Calculated properties

trigonal InSnGeTe<sub>3</sub> [P3m1] / r2SCAN / mass density 6.46 g/cc / E<sub>compound</sub> − E<sub>competing</sub> phases 92 meV per atom / cohesive energy 2.92 eV atom⁻¹ / density of states at the Fermi energy 0.31 per eV per atom
orthorhombic MgCrVF<sub>6</sub> [Pmn2<sub>1</sub>] / r2SCAN / incompressibility 79 GPa
TlLa2VW2O12 [C2/c], temperature: 300 / Boltzmann equation in PET-MAD, on a structure that the potential relaxed and DFT didn't / wave-like tunneling fraction of κ<sub>L</sub> at 300 K from the Boltzmann transport equation with a machine learning potential 57.34 % / relative contribution of four-phonon processes to the scattering of heat-carrying modes at 300 K, from the Boltzmann transport equation with a machine-learned potential 12.8 % / mean free path above which phonons carry half of the heat at 300 K (Boltzmann transport, machine-learned potential) 1.0 nm / MLIP lattice thermal conductivity in the a direction at 300 K from the phonon BTE 0.83 W/(m·K) / lattice thermal conductivity along the b axis at 300 K from the Boltzmann transport equation with a machine-learning potential 0.72 W/(m·K) / κ<sub>L</sub> along c at 300 K (MLIP-BTE) 0.82 W/(m·K)
CaCo5O10 [P-1] / r2SCAN+U (remark: without scattering by spins) / κ<sub>ph</sub>,a (300 K, r2SCAN+U BTE) 40.08 W/(m·K) / lattice contribution to the thermal conductivity along b at 300 K (Peierls–Boltzmann equation, r2SCAN with a Hubbard U correction) 37.37 W/(m·K) / c-axis lattice thermal conductivity at 300 K from the Boltzmann transport equation with r2SCAN+U 13.23 W/(m·K) / largest eigenvalue of κ<sub>lat</sub> (r2SCAN+U, phonon BTE, T = 300 K) 40.17 W/(m·K) / directionally averaged isotopically pure lattice thermal conductivity κ<sub>lat</sub> at 300 K from the Boltzmann transport equation with r²SCAN+U 27.41 W/(m·K)
monoclinic Ba<sub>5</sub>YO<sub>6</sub> [C2/m] / r2SCAN / average volume per atom 19.6 A^3/atom
MoTc2Si [P4/mmm] / PBEsol / average volume per atom 13.8 A^3/atom
orthorhombic Sr<sub>2</sub>HfS<sub>4</sub> [Pbam] / r2SCAN+rVV10 / magnetic moment 0.00 μB/atom
Cu2Si2As3P [C2] / G0W0@r2SCAN / excited-electron lifetime at 2 eV from one-shot GW 28.0 fs / inelastic mean free path of electrons at 2 eV from one-shot GW 12.1 nm / inelastic mean free path of electrons at 5 eV from one-shot GW 1.3 nm / G0W0 hole lifetime at 2 eV 2.5 fs / G0W0 hole inelastic mean free path at 2 eV 0.6 nm
tetragonal TiW<sub>6</sub>Re<sub>3</sub> [P4/nmm] / r2SCAN / G-modulus 164 GPa / Young modulus 419 GPa
WSiP3 [R3m], temperature: 300 / r2SCAN+rVV10 / lattice contribution to the thermal conductivity at 300 K (directional average, single isotope per element, r2SCAN + BTE) 67.27 W/(m·K) / four-phonon contribution to the total scattering rate of heat-carrying phonons at 300 K (BTE, r2SCAN) 6.0 % / κ-weighted median phonon MFP (r2SCAN, BTE, 300 K) 187.9 nm
Ni2In-type CaF2 [P63/mmc] / r2SCAN / ΔH<sub>f</sub> -4.05 eV atom⁻¹ [lab value: CaF2 (fluorite, Fm-3m): formation enthalpy -1215 kJ/mol, or -4.198 eV/atom (298 K)]
hexagonal KPb<sub>4</sub>V<sub>3</sub>O<sub>12</sub> [P6<sub>3</sub>] / r2SCAN+U / ΔH<sub>f</sub> -2.08 eV atom⁻¹
2H-GaP, (10-10) facet / r2SCAN / specific surface energy 0.78 J/m^2 [lab value: GaP (zinc-blende, F-43m): surface energy 1.9 J/m² ((110) face)]
orthorhombic Pt<sub>3</sub>S<sub>2</sub> [Cmmm] / r2SCAN+rVV10 / G-modulus 23 GPa / Young modulus 66 GPa
rhombohedral Zr<sub>3</sub>N<sub>4</sub> [R-3m] / HSE06 / average volume per atom 13.7 A^3/atom [lab value: Zr3N4 (I-43d): volume 10.94 Å³/atom (diffraction)]
Zn<sub>2</sub>SiO<sub>4</sub>-II / PBEsol, Reuss's bound at 300 K / PBEsol Reuss bulk modulus K<sub>R</sub> at 300 K 140.7 GPa